{"formula": "Er-Pt compound ErPt₂", "sg": "No. 227", "experimental value": "volume 18.11 Å³/atom (diffraction)", "xc": "vdW-DF-cx", "volume [Å³ per atom]": 18.1}
{"formula": "C15 ScIr2", "sg": "Fd-3m", "experimental value": "volume 16.53 Å³/atom (diffraction)", "xc": "optB86b-vdW", "volume [Å³ per atom]": 16.6}